At the HSE06 level, stannite CZGeS (I4̄2m, #121) shows a calculated least direct gap of 1.64 eV and a calculated band gap with spin-orbit coupling of 1.63 eV. When it is measured, the band gap is 2.25 eV (stannite, 300 K, direct).
According to HSE06, GeSiTe3 (P21/c) has a calculated least direct gap of 1.46 eV.
At the HSE06+D3 level, tetradymite-type Sb2Te2Se (R-3m) shows a calculated least direct gap of 0.30 eV, a density of 6.49 g/cm³ and an energy above competing phases of -8 meV/atom. In the lab, it shows a band gap of 0.34 eV (296 K, optical transmission).
According to r2SCAN+U, ZnCoTe₃O₈ (C2, #5) has a calculated least direct gap of 3.29 eV.
According to HSE06, strontium lanthanum gallate (P2₁2₁2₁, #19) has a calculated least direct gap of 5.43 eV.
At the HSE06 level, Cu₂CdSiS₄ (I4̄2m, #121) shows a calculated least direct gap of 2.30 eV, a density of 4.23 g/cm³ and an energy above competing phases of -28 meV/atom. As measured, Cu2CdSiS4 (Pmn21) has a band gap of 2.52 eV (powder, UV/Vis/NIR diffuse reflectance). As measured, Cu2CdSiS4 (orthorhombic, Pmn21) has a density of 4.27 g/cm³ (X-ray density).
According to HSE06, BaAl₄O₇ (Pnma, #62) has a calculated least direct gap of 6.13 eV and a calculated band gap with spin-orbit coupling of 6.03 eV.
According to HSE06, SnO (Pmn21) has a calculated least direct gap of 2.77 eV and a calculated band gap with spin-orbit coupling of 2.00 eV. In the lab, SnO (P4/nmm) shows a smallest direct gap of 2.27 eV and a band gap of 0.7 eV (indirect, optical absorption).
At the HSEsol level, Sr₂OTe (P4/nmm, #129) shows a calculated least direct gap of 1.96 eV, a calculated band gap with spin-orbit coupling of 1.87 eV, a density of 4.39 g/cm³ and an energy above competing phases of 259 meV/atom.
At the HSE06 level, Cs₂SnP₂ (Ibam, #72) shows a calculated least direct gap of 2.42 eV.
At the HSE06 level, MgGeSb₂ (I4̄2d, #122) shows a calculated least direct gap of 1.00 eV.
At the HSE06 level, antiperovskite Ca₃SnO (Pm3̄m, #221) shows a calculated least direct gap of 0.37 eV.
According to HSE06, ordered Mg₀.₄Cd₀.₂Zn₀.₄Se (Cmc2₁, #36) has a calculated least direct gap of 2.77 eV.
According to HSE06, Cd₅Ga₂Se₈ (I4̄m2, #119) has a calculated least direct gap of 1.78 eV.
At the HSE06 level, cubic pyrochlore bismuth pyrotitanate shows a calculated least direct gap of 3.92 eV, a density of 7.63 g/cm³ and an energy above competing phases of 60 meV/atom. In the lab, it shows a band gap of 3.0 eV.
At the HSE06 level, InSbS (Pnma, #62) shows a calculated least direct gap of 1.80 eV.
At the HSE06 level, KBe4P3 (P4/mmm) shows a calculated least direct gap of 1.62 eV, a density of 2.23 g/cm³ and an energy above competing phases of -47 meV/atom.
At the HSE06 level, cadmium(II) sulfide (P6₃mc, #186) shows a calculated least direct gap of 2.12 eV, a density of 4.71 g/cm³ and an energy above competing phases of -430 meV/atom. Measurements on CdS (greenockite, hexagonal, P63mc) find a density of 4.82 g/cm³. Measurements on CdS (zincblende, F-43m) find a band gap of 2.4 eV (300 K, direct).
At the HSE06 level, ZnGeAsP (Cc) shows a calculated least direct gap of 1.63 eV, a density of 4.73 g/cm³ and an energy above competing phases of 3 meV/atom.
At the HSE06 level, NiV₂Te₂O₁₀ (P1̄, #2) shows a calculated least direct gap of 3.23 eV and a calculated band gap with spin-orbit coupling of 2.99 eV.
At the HSE06 level, TlTaTeO₆ (P312, #149) shows a calculated least direct gap of 2.83 eV, a density of 6.57 g/cm³ and an energy above competing phases of 69 meV/atom.
At the HSE06 level, ordered In₀.₇₅Al₀.₂₅Sb (P4̄3m, #215) shows a calculated least direct gap of 0.85 eV.
At the HSE06 level, Cu₂ZnGeSe₂S₂ (Pmn2₁, #31) shows a calculated least direct gap of 1.48 eV and a calculated band gap with spin-orbit coupling of 1.47 eV. As measured, Cu2ZnGeSe2S2 (alloy, I-4) has a band gap of 1.69 eV (film, external quantum efficiency edge).
According to HSE06, lanthanum monosilicate (C2/c, #15) has a calculated least direct gap of 6.37 eV.
At the HSE06 level, ScCrOS2 (Pnma) shows a calculated least direct gap of 2.60 eV.
At the HSE06 level, SrGe(BO3)2 (R-3) shows a calculated least direct gap of 6.87 eV, a calculated band gap with spin-orbit coupling of 6.51 eV, a density of 4.26 g/cm³ and an energy above competing phases of 26 meV/atom.
According to r2SCAN0, strontium dialuminate (C2/c, #15) has a calculated least direct gap of 6.72 eV, a calculated band gap with spin-orbit coupling of 6.72 eV, a density of 3.30 g/cm³ and an energy above competing phases of 15 meV/atom. When SrAl4O7 (C2/c) is measured, the optical gap is 5.11 eV (powder, doped with 15% Dy3+, combustion synthesis, UV absorption). When SrAl4O7 (β, orthorhombic, Cmme) is measured, the density is 4.84 g/cm³ (single crystal, X-ray density, phase prepared at high pressure).
According to HSE06, WTeS (P3̄m1, #164) has a calculated least direct gap of 2.00 eV.
At the HSE06 level, calcite-type indium(III) borate shows a calculated least direct gap of 5.28 eV and a calculated band gap with spin-orbit coupling of 4.79 eV. As measured, it has a band gap of 5.4 eV (powder).
At the HSE06 level, Al₂Se₅ (C2/m, #12) shows a calculated least direct gap of 2.28 eV and a calculated band gap with spin-orbit coupling of 1.97 eV.
According to r²SCAN, Sr₃Ta₆Si₄O₂₆ (P6̄2m, #189) has a calculated least direct gap of 3.73 eV.
According to HSE06, ZnWN2 (P63/mmc) has a calculated least direct gap of 2.39 eV and a calculated band gap with spin-orbit coupling of 0.95 eV.